F4MgSn (No. 5) | r²SCAN+rVV10 | volume 13.7 Å³ per atom
As4Ga3Rh2 (No. 115), non-spin-polarized | r²SCAN+rVV10 | volume 20.5 Å³ per atom
InSn2Te2I (Cmcm) | r²SCAN+rVV10 | volume 33.1 Å³ per atom
Lu3Pd (No. 62) | r²SCAN+rVV10 | volume 24.9 Å³ per atom
Ga8SbBr8Cl7 (C2) | rev-vdW-DF2 | volume 30.6 Å³ per atom
F4NaTl (No. 186) | r²SCAN+rVV10 | volume 13.3 Å³ per atom
orthorhombic germanium monosulfide (No. 62) | HSE06+D3 | volume 21.2 Å³ per atom [experiment: volume 20.54 Å³/atom (diffraction)]
Cl2Fe3MnSiTe2 (No. 156) | DFT (r2SCAN) | volume 22.0 Å³ per atom
Ga2MgN2 (No. 156) | DFT (r2SCAN) | volume 12.8 Å³ per atom
Fe12O21Sb2 (No. 13) | r²SCAN+U | volume 11.0 Å³ per atom
AgAu11Cu10Pd2 (No. 115) | DFT (r2SCAN) | volume 14.8 Å³ per atom
GeNiSb2 (No. 14) | DFT (r2SCAN) | volume 21.7 Å³ per atom
Li2SrSn2Te4 (R-3m) | DFT (r2SCAN) | volume 30.9 Å³ per atom
beryllium fluoride (No. 8) | r²SCAN+rVV10 | volume 15.5 Å³ per atom [experiment: BeF2 (P6222): volume 12.43 Å³/atom (diffraction)]
CsN9Y3Zr5 (No. 186) | r²SCAN+rVV10 | volume 13.9 Å³ per atom
Ga6Sb5Se6 (No. 3) | r²SCAN+D4 | volume 29.6 Å³ per atom